Calculated properties

| compound | space group | case | method | result | experiment |
|---|---|---|---|---|---|
| Ge2SiN4 | R3m | +4.5% biaxial strain in the (11-20) plane | DFT-PBEsol | unit-cell parameter c 14.60 Å; density 5.381 g cm⁻³; average nearest-neighbor distance 1.914 Å; shortest bond length from Ge to its first coordination sphere 1.906 Å; largest Ge–ligand distance in the first coordination shell 2.100 Å; lattice strain perpendicular to the (11-20) planes -1.415 % | - |
| Cu2InAlO4 | P-3m1, No. 164 | +1.5% biaxial strain in the (10-10) plane | DFT-PBEsol | unit-cell parameter c 11.69 Å; density 5.821 g cm⁻³; average nearest-neighbor distance 1.906 Å; shortest bond length from Cu to its first coordination sphere 1.856 Å; largest Cu–ligand distance in the first coordination shell 1.865 Å | - |
| Fe2PtPd | P4/mmm, No. 123 | -1% biaxial strain in the (100) plane | DFT-PBEsol | unit-cell parameter c 3.657 Å; density 13.03 g cm⁻³; average nearest-neighbor distance 2.621 Å; shortest bond length from Pt to its first coordination sphere 2.621 Å; largest Pt–ligand distance in the first coordination shell 2.684 Å; lattice strain perpendicular to the (100) planes 1.140 % | - |
| GeSi5N8 | I-4, No. 82 | +3% biaxial strain in the (110) plane | DFT-PBE | unit-cell parameter c 6.782 Å; density 3.678 g cm⁻³; average nearest-neighbor distance 1.775 Å; shortest bond length from Si to its first coordination sphere 1.744 Å; largest Si–ligand distance in the first coordination shell 1.815 Å; lattice strain perpendicular to the (110) planes -1.636 % | - |
| Cu2TlSe2 | I4/mmm, No. 139 | +2.4% biaxial strain in the (100) plane | DFT-PBEsol | unit-cell parameter c 14.47 Å; density 7.822 g cm⁻³; average nearest-neighbor distance 2.628 Å; shortest bond length from Tl to its first coordination sphere 3.388 Å; largest Tl–ligand distance in the first coordination shell 3.388 Å; lattice strain perpendicular to the (100) planes -1.913 % | unstrained Cu2TlSe2 (I4/mmm): a = 3.857, c = 14.041 Å (300 K, powder X-ray diffraction) |
| rutile TiO2 | P42/mnm | -3% biaxial strain in the (100) plane | DFT-PBE | unit-cell parameter c 2.875 Å; density 4.259 g cm⁻³; average nearest-neighbor distance 1.933 Å; shortest bond length from O to its first coordination sphere 1.933 Å; largest O–ligand distance in the first coordination shell 2.008 Å; lattice strain perpendicular to the (100) planes 3.583 % | unstrained TiO2 (rutile, P42/mnm): a = 4.594, c = 2.959 Å, density = 4.23 g/cm³ |
| Ba2SnTiO6 | P4/mmm, No. 123 | +3% uniaxial strain along [100] | DFT-PBE | unit-cell parameter c 8.139 Å; density 6.317 g cm⁻³; average nearest-neighbor distance 2.192 Å; shortest bond length from Ti to its first coordination sphere 1.955 Å; largest Ti–ligand distance in the first coordination shell 2.121 Å; mean strain normal to the load axis -0.716 % | - |
| PbCdSeTe | R3m, No. 160 | -2.4% biaxial strain in the (10-10) plane | DFT-PBE | unit-cell parameter c 20.77 Å; density 7.610 g cm⁻³; average nearest-neighbor distance 2.947 Å; shortest bond length from Te to its first coordination sphere 2.998 Å; largest Te–ligand distance in the first coordination shell 3.284 Å; lattice strain perpendicular to the (10-10) planes 2.979 % | - |